| compound | symmetry | system | functional | remark | result | expt. |
|---|---|---|---|---|---|---|
| NiAs-type SnCu | P63/mmc | - | PBEsol | - | density of states within about 0.2 eV of the Fermi level 0.312 states/eV per atom; mean Fermi velocity 11.32 10⁵ m/s | - |
| MoZrHfN$_3$ | #156 | - | optB88-vdW | doubtful: it includes the strain energy of another functional's geometry | formation energy -1.4 eV per atom | - |
| PbTl$_2$O$_3$ | #63 | at the lattice parameters of Cs$_2$PbO$_3$ | r2SCAN | - | computed band gap 0.9 eV | - |
| TiHfPb$_2$O$_6$ | #99 | - | PBEsol+U | - | bulk modulus 125 GPa | - |
| HgBa$_2$B$_2$O$_6$ | #166 | - | SevenNet-l3i5+D3(BJ) (machine-learned potential) | - | lowest optical phonon at the zone centre (negative if imaginary) 71.37 cm⁻¹ | - |
| α-V2O5 | Pmmn | - | PBE+U+D3(BJ)-ATM | - | lowest optical phonon at the zone centre (negative if imaginary) 65.65 cm⁻¹; mean electronic relative permittivity 5.027; long-wavelength refractive index (mean over directions) 2.242 | electronic permittivity = 4, refractive index = 2.42 |
| Ni4SiGe3 | I4mm | - | MACE-MPA-0 (machine-learned potential) | - | volume 13 Å³ per atom | - |
| Al$_2$GaIn$_2$P$_5$ | #8 | (001)-plane biaxial strain: -3% | PBE | - | volume 22 Å³ per atom | - |
| palladium disulfide | #205 | at the lattice parameters of PdSe$_2$ | HSEsol | - | computed band gap 0.0 eV | unstrained PdS2 (Pbca): band gap = 0.8 eV (powder, upper end of quoted experimental range 0.7-0.8 eV) |
| Ti$_2$Ba$_2$O$_5$S | #25 | - | MACE-MPA-0 (machine-learned potential) | - | volume 16 Å³ per atom | - |
| Na2Ti2Sb2O | I4/mmm | - | MS2 | - | density of states within about 0.2 eV of the Fermi level 0.390 states/eV per atom; spin polarisation near the Fermi level -3.96 %; largest spin moment on one atom 0.462 μB | - |
| W$_3$Ta | #40 | - | PBE | - | formation energy 0.0 eV per atom | - |